Calculated properties

GGA-PBEsol run on Ca₄SiGe (R3̄m) finished: formation energy from the elements = -0.53 eV atom⁻¹
HSE run on AlZn₂Ti₃ (P4/mmm) finished: volume = 15.6 Å^3/atom
r²SCAN run on Al₅As₄Sb (I4̄) finished: calculated direct band gap = 2.095 eV
r²SCAN run on AlZn₂Sc (P4/mmm) finished: electrical resistivity at 300 K = 14.3 μΩ cm
HSE run on GaAl₃Te₆ (P1) finished: calculated energy band gap = 1.18 eV
PET-MAD-S 1.6 (machine-learned potential) run on NbTaCN (P3̄m1) finished: single-crystal elastic constant C44 = 193.9 GPa, Poisson's ratio (Hill) = 0.242, v_L (polycrystal) = 6.359 km/s, polycrystalline transverse sound velocity = 3.711 km/s, Debye temperature (elastic) = 545.5 K
GGA-PBEsol run on SnZnMg (F4̄3m) finished: Debye temperature (elastic) = 258.7 K
LDA run on BSCl (P2₁/m) (remark: without LO-TO splitting) finished: maximum zone-center phonon frequency (no LO-TO splitting) = 932 cm-1
MS0 run on Cd₄CsAs₃ (P4/mmm) finished: volume = 28.0 Å^3/atom; vs lab value: volume = 27.29 Å³/atom (200 K, diffraction)
vdW-DF run on RuIn3 (P42/mnm), +2.4% uniaxial strain along [110] finished: volume = 24.9 Å^3/atom
SevenNet-l3i5 (machine-learned potential) run on YTiNi4Ga2 (P-6m2) finished: bulk modulus B_0 = 133 GPa
AM05 run on GaFe₇ (I4/mmm) finished: density of states N(E) averaged over approximately E_F ± 0.2 eV = 0.726 states/eV per atom, degree of spin polarisation around E_F = -24.39 %, maximum site-projected spin moment = 2.415 μ_B